DFT results

Calculations on Fe₂TlS₃ in P2₁/m, #11 with r²SCAN yield a formation energy of -0.59 eV per atom.
With r2SCAN+U, we obtain for V₃K₃O₈ in P-3m1, #164 a formation energy of -2.45 eV per atom.
With r²SCAN, we obtain for In₂Sr₂O₅ in C2/m, #12 a formation energy of -2.32 eV per atom.
Calculations on TaCu₂LaBa₂O₈ in P4/mmm, #123 with r²SCAN yield a formation energy of -2.65 eV per atom.
Calculations on Cu₄La₄O₄SeS₃ in P4mm, #99 with r²SCAN yield a formation energy of -2.26 eV per atom.
Calculations on ScTeS in Cmcm, #63 with r2SCAN+rVV10 yield a formation energy of -1.54 eV per atom.
Calculations on ZnHg₄Te₅ in R3m, #160 with r2SCAN+rVV10 yield a formation energy of -0.22 eV per atom.
With r2SCAN+rVV10, we obtain for SbS₂ in C2/m, #12 a formation energy of -0.26 eV per atom.
With r2SCAN+rVV10, we obtain for Ga₇Te₁₀ in R32, #155 a formation energy of -0.39 eV per atom. When it is measured, the formation enthalpy is -958 kJ/mol (relying on a tabulated enthalpy of Ga₂Te₃, at 298 K, by the electromotive force method).
With r2SCAN+U, we obtain for MnZnTeO₆ in P-31c, #163 a formation energy of -1.53 eV per atom.
With r²SCAN, we obtain for BaSnGe3O9 in P-6c2 a formation energy of -2.09 eV per atom.
Calculations on BaCa4Co2N4 in P4/ncc with r²SCAN yield a formation energy of -0.81 eV per atom.
Calculations on V₃SnO₈ in Cm, #8 with r2SCAN+U yield a formation energy of -2.27 eV per atom.
With r2SCAN+U, we obtain for orthorhombic perovskite CoTbO₃ a formation energy of -2.61 eV per atom.
Calculations on Zn₃CaO₄ in Cm, #8 with r²SCAN yield a formation energy of -1.93 eV per atom.
With r²SCAN, we obtain for Na₂PdSe₂O₈ in P-1, #2 a formation energy of -1.08 eV per atom.